First-principles data

Measurements on Mn2SeTe (alloy, P63mc) find a band gap of 2.7 eV (film, UV-visible optical transmission). At the optB88-vdW level, Mn2SeTe in P3m1 (on the lattice of Cd2SeTe) (remark: doubtful: the gap is so narrow that the bands may be crossed or inverted) shows a calculated band gap of 0.11 eV.

According to DFT-PBEsol, AgAuS4 in P2/c, monoclinic has a ΔH_f of -0.06 eV/atom.